First-principles data

- NbSTe in P-3m1, No. 164, P3m1 order with 25% unlike pairs: rev-vdW-DF2 (remark: doubtful: it includes the strain energy of another functional's geometry) formation energy -0.8 eV per atom
- Ti2WMoC4 in C2/m, +2% biaxial strain in the (001) plane: PET-MAD-S 1.6 (machine-learned potential) energy relative to the unstrained cell 12.78 meV/atom, mean in-plane stress, positive in tension 9.828 GPa
- HoTb2Co4Si4 in Immm: PBE lattice constant a 4.003 Å, lattice constant b 6.575 Å, lattice constant c 13.21 Å
- Ag<sub>5</sub>PS<sub>4</sub>Cl<sub>2</sub> in Amm2, No. 38: HSE06@PBE calculated band gap 2.5 eV; vs experiment: optical gap = 2.71 eV (at room temperature, by diffuse reflectance)
- GeSi2N4 in R3m, -1.2% uniaxial strain along [1-100]: CHGNet 0.3.0 (machine-learned potential) volume 9 Å³ per atom
- MgZn3O4 in Cm: PBE+D3 volume 12 Å³ per atom
- WS3 in P4/nmm: PET-OMat-S (machine-learned potential) volume 33 Å³ per atom
- alpha-stannous selenide in Pnma, No. 62: MACE-MPA-0 (machine-learned potential) (remark: doubtful: it includes the strain energy of another functional's geometry) formation energy -0.4 eV per atom; vs experiment: formation enthalpy = -94.1 kJ/mol (298 K)
- InScYN<sub>3</sub> in Imm2, No. 44, +5.4% shear strain between [001] and [100]: LDA hole mass (harmonic mean over directions) 0.619 m_e
- CuAl3 in Pm-3m: PBEsol lattice constant a 3.898 Å, density 4.050 g/cm³, mean distance to the nearest neighbour 2.757 Å
- BiGaFe<sub>3</sub>Y in P-6m2, No. 187, on the lattice of YRu3GaBi: PBEsol (remark: doubtful) spin polarisation near the Fermi level -9.48 %
- Sn<sub>3</sub>TiS<sub>3</sub>Se<sub>5</sub> in Pm, No. 6, on the lattice of ZrSn3S3Se5: PBE calculated band gap 0.0 eV
- β-H<sub>2</sub>NiO<sub>2</sub>, at 0.5 GPa: rSCAN magnetic moment 0.4 μB per atom
- rock-salt scandium monoarsenide in Fm-3m, No. 225: LDA (remark: without LO-TO splitting) highest zone-center phonon 258 cm⁻¹
- Mn<sub>2</sub>LaF<sub>11</sub> in I4/mcm, No. 140: PBE+U formation energy -3.0 eV per atom
- Heusler SnFe<sub>2</sub>Ti, -0.8% biaxial strain in the (001) plane: PBEsol volume 13 Å³ per atom; vs experiment: unstrained SnFe2Ti (Fm-3m): volume = 14.01 Å³/atom (diffraction)
- NiPt<sub>5</sub>Co<sub>10</sub> in Pm, No. 6: EAM (force field) lowest optical phonon at the zone centre (negative if imaginary) 65.84 cm⁻¹
- NiAuB in Pmn2<sub>1</sub>, No. 31, on the lattice of PdNiB: r²SCAN density of states within about 0.2 eV of the Fermi level 0.223 states/eV per atom
- NiPtGe<sub>2</sub> in P2<sub>1</sub>/m, No. 11, -0.75% biaxial strain in the (001) plane: optB88-vdW density of states within about 0.2 eV of the Fermi level 0.388 states/eV per atom, energy relative to the unstrained cell 1.040 meV/atom, mean in-plane stress, positive in tension -1.275 GPa
- Zr6Fe7In16 in I4/mmm: PBE magnetic moment 0.1 μB per atom
- AlGa<sub>2</sub>P<sub>2</sub>Sb in P3m1, No. 156: PBE bulk modulus 64 GPa
- ZnMg<sub>2</sub>O<sub>3</sub> in P-3m1, No. 164, +1% biaxial strain in the (11-20) plane, other dimensions held: PBEsol+D3 calculated band gap 2.9 eV
- hafnium(IV) selenide, 2D form: HSE03 electron affinity 4.9 eV
- MoPI in P-6m2, No. 187: optB88-vdW formation energy 0.0 eV per atom
- ReK<sub>2</sub>F<sub>4</sub>Cl<sub>2</sub> in P4/mmm, No. 123, at 4.5 GPa: vdW-DF-cx magnetic moment 0.3 μB per atom
- Ti<sub>8</sub>CN<sub>3</sub> in C222, No. 21: r²SCAN volume 13 Å³ per atom
- TiCsOSe in Pmm2, No. 25: optB88-vdW density of states within about 0.2 eV of the Fermi level 0.534 states/eV per atom, mean Fermi velocity 2.173 10⁵ m/s, spin polarisation near the Fermi level 58.37 %, largest spin moment on one atom 0.696 μB
- ordered GeS<sub>0.5</sub>Te<sub>0.5</sub> in Cm, No. 8, -4.5% uniaxial strain along [010]: PET-OMAD-S (machine-learned potential) volume 23 Å³ per atom
- tungsten(IV) sulfide, 2D form, +2% biaxial strain in its plane: SevenNet-0 (machine-learned potential) lowest optical phonon at the zone centre (negative if imaginary) 208.1 cm⁻¹
- MnCr<sub>3</sub>P<sub>4</sub>O<sub>16</sub> in Pm, No. 6: PBE+U formation energy -2.5 eV per atom
- MoW<sub>2</sub>O<sub>9</sub> in Cmmm, No. 65, -1.5% biaxial strain in the (001) plane: HSE06@PBE calculated smallest direct gap 2.700 eV
- cubic caesium lead bromide, +2.4% uniaxial strain along [110]: PBE electron effective mass 0.23 electron masses